## Zr$_{2}$NS (P$\bar{3}$m1, No. 164)
r2SCAN+rVV10 results
volume per atom: 15 Å^3/atom

## PbSnS$_{2}$ (R$\bar{3}$m, No. 166)
HSEsol results
volume per atom: 25 Å^3/atom

## HfMn (Pm$\bar{3}$m, No. 221), no spin
DFT-r2SCAN results
volume per atom: 15 Å^3/atom

## KBe$_{2}$(BO$_{3}$)F$_{2}$ (R32, No. 155)
DFT-r2SCAN results
volume per atom: 12 Å^3/atom
measured: volume 11.78 Å³/atom (diffraction)

## IrO$_{2}$ (P4$_{2}$/mnm, No. 136)
r2SCANh results
volume per atom: 11 Å^3/atom
measured: volume 10.68 Å³/atom (diffraction)

## half-Heusler ZrIrAs
DFT-PBE results
volume per atom: 19 Å^3/atom

## K$_{2}$LiMoCl$_{6}$ (R3, No. 146)
r2SCAN+U+rVV10 results
volume per atom: 25 Å^3/atom

## WC-type VN (P-6m2)
DFT-r2SCAN results
volume per atom: 8 Å^3/atom
measured: VN (Fm-3m): volume 8.79 Å³/atom (diffraction)

## Li$_{4}$PbO$_{4}$ (Cmcm, No. 63)
DFT-r2SCAN results
volume per atom: 11 Å^3/atom
measured: volume 10.99 Å³/atom (diffraction)

## Mg7Ag (P-6m2)
DFT-r2SCAN results
volume per atom: 21 Å^3/atom

## LiMn2AsS (P4/nmm)
DFT-r2SCAN results
volume per atom: 19 Å^3/atom

## Li$_{2}$Mn$_{5}$Ga$_{5}$ (P$\bar{3}$m1, No. 164)
DFT-r2SCAN results
volume per atom: 14 Å^3/atom

## CsRb$_{4}$AuAs$_{2}$ (R$\bar{3}$m, No. 166)
r2SCAN+rVV10 results
volume per atom: 35 Å^3/atom

## NiPtSi (P$\bar{6}$2m, No. 189), no spin
DFT-r2SCAN results
volume per atom: 13 Å^3/atom

## SrHgO$_{2}$ (P6$_{3}$/mcm, No. 193)
DFT-r2SCAN results
volume per atom: 18 Å^3/atom
measured: SrHgO2 (P3221): volume 20.14 Å³/atom (diffraction)

## Sr2Cr(BO3)2 (C2/m)
r2SCAN+rVV10 results
volume per atom: 11 Å^3/atom

## TlCu3Se2 (P-3m1)
r2SCANh results
volume per atom: 25 Å^3/atom

## TlPb$_{7}$Cl$_{15}$ (R3m, No. 160)
r2SCAN+rVV10 results
volume per atom: 30 Å^3/atom

## MnNb2S4 (C2)
r2SCAN+rVV10 results
volume per atom: 19 Å^3/atom

## Ba$_{3}$CdTa$_{2}$O$_{9}$ (P$\bar{3}$m1, No. 164)
DFT-r2SCAN results
volume per atom: 15 Å^3/atom

## YbPt (Cmcm)
DFT-r2SCAN results
volume per atom: 22 Å^3/atom
measured: YbPt (Pnma): volume 20.63 Å³/atom (diffraction)

## AgTaCl6 (R-3)
DFT-r2SCAN results
volume per atom: 25 Å^3/atom

## LiPdS (P4/nmm, No. 129)
DFT-r2SCAN results
volume per atom: 16 Å^3/atom

## Ba$_{2}$CrNbO$_{6}$ (Fm$\bar{3}$m, No. 225)
DFT-r2SCAN results
volume per atom: 13 Å^3/atom